| Compound | Space group | Functional | Shear modulus [GPa] | Modulus of elasticity [GPa] | expt. |
|---|---|---|---|---|---|
| Sr₅Al₁₀Si₁₄O₄₈ | P1 | DFT-r2SCAN | 34 | 89 | - |
| LaNi₄Al | Cmmm | DFT-r2SCAN | 58 | 152 | LaNi4Al (alloy, P6/mmm): shear modulus 56.82 GPa (0 K, resonant ultrasound) |